Crystal; Space group; Case; Method; Remark; Result; measured
La₂GaSn₂Ge; P6̄m2; -; LAK; -; computed band gap 0.00 eV; -
L10 NiFe; P4/mmm; +1.5% biaxial strain in the (110) plane; DFT-PBEsol; -; cell volume per atom 10.9 Å3/atom; unstrained NiFe (P4/mmm): volume = 11.49 Å³/atom (diffraction)
ordered Sn₁.₂₅Si₀.₇₅Pb; P3m1; -; DFT-PBEsol; -; lowest zone-center optical phonon frequency (negative if imaginary) 15.89 cm-1; -
HfSnPtSe₆; R3; -; HSE06+D3(BJ); -; "computed minimum direct band gap 1.767 eV; harmonic mean of the directional hole effective masses 0.388 m₀; single-crystal elastic constant C11 1.12 GPa; single-crystal elastic constant C12 144.8 GPa; single-crystal elastic constant C13 21.09 GPa; single-crystal elastic constant C33 41.46 GPa"; -
YInSbAsO₈; I4̄m2; -; DFT-PBEsol; -; cell volume per atom 13.3 Å3/atom; -
NaAg₂BiBr₄Cl₂; P1; -; DFT (r2SCAN); -; m_e* 1.02 m₀; -
ordered MoGe₀.₂₅Sn₀.₇₅; P6̄m2; -; DFT (r2SCAN); -; formation enthalpy 0.32 eV per atom; -
Ti₃CuB₄; Pmmm; -; DFT (r2SCAN); -; cell volume per atom 9.9 Å3/atom; -
MnCd₃Se₄; P4̄2m; -; r2SCAN+rVV10; doubtful: it includes the strain energy of another functional's geometry; formation enthalpy -0.77 eV per atom; -
B19 WIr; Pmma; +1.6% biaxial strain in the (001) plane; DFT (r2SCAN); -; cell volume per atom 15.2 Å3/atom; unstrained WIr (Pmma): volume = 14.78 Å³/atom (diffraction)
Y2ScInN4; P4/mmm; -; PET-MAD-S 1.6 (machine-learned potential); -; lowest zone-center optical phonon frequency (negative if imaginary) -81.20 cm-1; -
ordered NbW₀.₅Mo₀.₅; C2/m; -; DFT-PBEsol; -; "lowest zone-center optical phonon frequency (negative if imaginary) 153.0 cm-1; electron-phonon interaction constant lambda 0.289; electron mean free path at 300 K 15.21 nm"; -
CaBiO2Cl; P21/m; -; DFT (r2SCAN); without LO-TO splitting; top zone-centre optical mode 593 cm-1; -
AgCuZnTiSe₄; I4̄; -; HSE12; -; m_e* 0.70 m₀; -
4H-ZnS; P6₃mc; -; PBEsol+D3(BJ); -; computed band gap 2.04 eV; band gap = 3.85 eV (4H)
ordered Cs₀.₅Rb₀.₅MgAs; P4mm; -; DFT (r2SCAN); without LO-TO splitting; top zone-centre optical mode 291 cm-1; -